First-principles data

Ir₆Li₆Zn₂SnGe (Fmm2) by MS2 -> N(E) within ~0.4 eV of E_F 0.403 states/eV per atom
HfTi4Al2N7 (R3m) by MACE-MPA-0 (machine-learned potential) -> bulk modulus B 235 GPa
FeCoMn₂ (F4̄3m) by PET-OMat-S (machine-learned potential) -> atomic volume 11.3 Å³ per atom
In₅AlP₅As (P3m1), ε = +2.4% along [11̄00], all other strain components zero by DFT (PBEsol) -> mean NN distance 2.521 angstrom, shortest bond length from In to its first coordination sphere 2.551 angstrom, maximum first-shell In–neighbour separation r_max 2.635 angstrom
La₂MnSbO₇ (Imma) by r2SCAN meta-GGA -> largest local magnetic moment (spin contribution) 3.840 μB
CsW₂S₆ (Fd3̄m) by DFT (PBEsol) -> atomic volume 27.0 Å³ per atom
Rb₄Br₃Cl (Im3̄m) by DFT (PBEsol) (remark: without LO-TO splitting) -> top zone-centre optical mode 99 cm-1
NiCd₃ (Pm3̄m) by DFT (PBE) -> C44 45.17 GPa, Poisson's ratio (Voigt–Reuss–Hill average) 0.366, polycrystalline P-wave velocity 3.830 km/s, transverse acoustic velocity v_T in polycrystalline form 1.759 km/s, θ_D^el 226.8 K
α-calcium metal, under an applied pressure of 2 GPa by DFT (PBE) -> atomic volume 38.3 Å³ per atom [experimental value: Ca (Fm-3m) at ambient pressure: volume 43.63 Å³/atom (299 K, diffraction)]
CsO3Cl (Pmn21), +1.5% biaxial strain in the (100) plane by DFT (PBE) -> atomic volume 21.7 Å³ per atom [experimental value: unstrained CsO3Cl (R3m): volume 19.67 Å³/atom (298 K, diffraction)]
MnCoPtPd (Pmm2), ε = -1.5% along [100], all other strain components zero by DFT (PBE) -> N(E) within ~0.4 eV of E_F 1.033 states/eV per atom, largest local magnetic moment (spin contribution) 3.573 μB, ΔE vs. the undeformed cell 3.379 meV atom⁻¹, σ (uniaxial, tension positive) -4.969 GPa
cooperite (platinous sulfide) by r2SCAN meta-GGA -> C33 322.6 GPa, C44 28.86 GPa, Poisson's ratio (Voigt–Reuss–Hill average) 0.386, polycrystalline P-wave velocity 4.350 km/s, transverse acoustic velocity v_T in polycrystalline form 1.877 km/s, θ_D^el 238.0 K
In₂SbBi (P4mm), under an applied pressure of 1.5 GPa by PBE+D3(BJ) -> atomic volume 27.5 Å³ per atom
rock-salt titanium(III) nitride (Fm3̄m), (001) plane strained biaxially by +1.5%, remaining dimensions unchanged by r2SCAN+rVV10 -> wavenumber of the lowest-lying optical phonon at the Brillouin zone centre (negative if imaginary) 484.5 cm-1
Fe₇Co (P2/m), -0.8% isotropic strain within the (100) plane by DFT (PBE) -> atomic volume 11.4 Å³ per atom
W₂MoO₉ (Cmmm) by PET-OMAD-S (machine-learned potential) (remark: without LO-TO splitting) -> top zone-centre optical mode 946 cm-1
monoclinic hafnium(IV) oxide, +2.4% [010] uniaxial strain by DFT (PBE) -> conduction-band effective mass 1.21 m₀
CsGa₇ (R3̄m) by r2SCAN meta-GGA -> atomic volume 23.0 Å³ per atom [experimental value: volume 22.97 Å³/atom (diffraction)]
Mg4ZnO5 (I4/mmm) by DFT (PBEsol) -> atomic volume 9.4 Å³ per atom
WMoSe₄ (P6̄m2), (0001) plane strained biaxially by +2.4%, remaining dimensions unchanged by GFN1-xTB (tight binding) -> calculated band gap 0.73 eV [experimental value: Mo0.5W0.5Se2 (monolayer, P63/mmc): optical gap 1.57 eV (monolayer, 300 K, photoluminescence)]
GeSb₂Te₄ (GST-124) (R3m) by rVV10 -> wavenumber of the lowest-lying optical phonon at the Brillouin zone centre (negative if imaginary) 33.71 cm-1
CoZrN₂Cl (F222), +1.2% isotropic strain within the (001) plane by DFT (PBEsol) -> N(E) within ~0.4 eV of E_F 0.571 states/eV per atom, largest local magnetic moment (spin contribution) 1.693 μB, average in-plane stress (tensile positive) 1.382 GPa
CuGaCl4 (Cmmm), at 6 GPa by HSE06 hybrid DFT -> calculated band gap 1.81 eV
Ni₃Fe (I4/mmm), +0.75% [110] uniaxial strain by DFT (PBE) -> cell parameter a 3.555 angstrom, lattice constant c 7.047 angstrom, mass density 8.650 g/cm³, mean NN distance 2.503 angstrom, shortest bond length from Fe to its first coordination sphere 2.503 angstrom, maximum first-shell Fe–neighbour separation r_max 2.523 angstrom